Calculated properties

DFT (LDA) predicts that CrPAs (C2/m) (+4.5% shear strain between [010] and [001]) has a theoretical VBM–CBM gap of 0.0 eV. Measurements on unstrained TlFe3Te3 (P63/m) find a = 9.35, c = 4.223 Å (diffraction). DFT-PBEsol gives TlFe$_3$Te$_3$ (P6$_3$/m) (+2% uniaxial strain along [0001]) a cell length a of 9.133 angstrom, a lattice parameter c of 4.229 angstrom, a crystal density of 8.205 g/cm³, a ⟨d$_{NN}$⟩ of 2.660 angstrom, a min. Tl–1NN distance of 3.392 angstrom and a maximum first-shell Tl–neighbour separation r$_{max}$ of 3.465 angstrom. DFT-r2SCAN predicts that AlHgO$_2$ (R$\bar{3}$m) has an atomic volume of 12 Å3/atom. DFT (LDA) predicts that SmGd (P63/mmc) has a density of states N(E) averaged over approximately E$_F$ ± 0.2 eV of 2.723 states/eV per atom, a spin polarization near the Fermi level of 57.76 % and a highest spin magnetic moment among all atomic sites of 7.925 μ_B. DFT-PBEsol predicts that RhLaGe$_3$ (I4mm) has a formation energy of -0.8 eV/atom. DFT-PBEsol predicts that a two-dimensional crystal of MoWTe$_4$ has a theoretical smallest direct gap of 1.178 eV. DFT-PBE predicts that Y2ScAsN4 (Pmm2) (at 8 GPa) has a crystal density of 5.670 g/cm³, a ⟨d$_{NN}$⟩ of 2.197 angstrom, a min. N–1NN distance of 1.869 angstrom, a maximum first-shell N–neighbour separation r$_{max}$ of 2.367 angstrom and a volumetric strain of -17.02 %. As measured, unstrained AlSb (zincblende, F-43m) has a band gap of 1.6 eV (0 K). DFT-PBE predicts that wurtzite AlSb (P63mc) (+2.4% biaxial strain in the (0001) plane) has a theoretical VBM–CBM gap of 0.6 eV. DFT-PBEsol predicts that Al$_2$Ga$_2$PSb$_3$ (R3m) has a density of states N(E) averaged over approximately E$_F$ ± 0.2 eV of 0.044 states/eV per atom. DFT-HSE06 gives Mn$_2$BiSbO$_6$ (R3) (spins ferromagnetic) a theoretical VBM–CBM gap of 0.0 eV. DFT (LDA) predicts that ZrHfO$_4$ (P$\bar{4}$m2) (+3.6% shear strain between [001] and [110]) has an average electronic part of the relative permittivity of 5.300. As measured, Pb0.5Sr0.5TiO3 (alloy) has an optical gap of 3.55 eV (film). GW (G0W0@PBE) gives PbSrTi2O6 (P4/mmm) a theoretical VBM–CBM gap of 3.1 eV. r2SCAN+D3(BJ) gives TaSSe (P63mc) (at 1 GPa) an atomic volume of 20 Å3/atom. DFT-PBEsol gives Cu$_3$Pt (R$\bar{3}$m) an atomic volume of 13 Å3/atom. PET-OMat-S (machine-learned potential) gives Al$_3$In$_4$P$_3$As$_4$ (R3m) an isotropic shear modulus μ (Hill approximation) of 32.74 GPa, an E$_{VRH}$ of 83.17 GPa, a C11 of 108.8 GPa, a C12 of 37.80 GPa, a C13 of 32.18 GPa and a C33 of 120.8 GPa. PBE+U gives IrCoNaO$_4$ (P4$_1$22) a highest spin magnetic moment among all atomic sites of 2.620 μ_B. DFT-PBEsol predicts that Si5C3Ge2 (R3m) has a density of states N(E) averaged over approximately E$_F$ ± 0.2 eV of 0.192 states/eV per atom. PBE+D3(BJ) predicts that Se$_5$S (C2) has a theoretical smallest direct gap of 0.735 eV. AM05 predicts that body-centered cubic Mo has a density of states N(E) averaged over approximately E$_F$ ± 0.2 eV of 0.613 states/eV per atom and an average band velocity magnitude at E$_F$ of 8.081 10⁵ m/s. DFT-PBE gives Ni$_3$LiNa$_2$O$_6$ (P$\bar{1}$) (-3% biaxial strain in the (010) plane) a theoretical VBM–CBM gap of 0.0 eV. DFT-r2SCAN gives Ba2AlTaO6 (P4/mmm) an atomic volume of 13 Å3/atom. DFT-PBEsol gives TiZnCl$_6$ (R$\bar{3}$) a formation energy of -1.4 eV/atom. DFT-r2SCAN predicts that cubic Mg$_2$Ge (at 1 GPa) has an atomic volume of 21 Å3/atom. revPBE predicts that BaZrIn6 (P4/mmm) (+2% uniaxial strain along [001]) has a density of states N(E) averaged over approximately E$_F$ ± 0.2 eV of 0.536 states/eV per atom, an E$_{strained}$ − E$_{unstrained}$ of 1.638 meV per atom and a σ (uniaxial, tension positive) of 0.934 GPa.